## zircon-type praseodymium chromate(V)
DFT-PBEsol results
volume: 13.7 A^3/atom
experimental value: volume = 14.45 Å³/atom (diffraction)

## Ni2PdSc3 in P4/mmm
PET-OMat-S (machine-learned potential) results
volume: 16.6 A^3/atom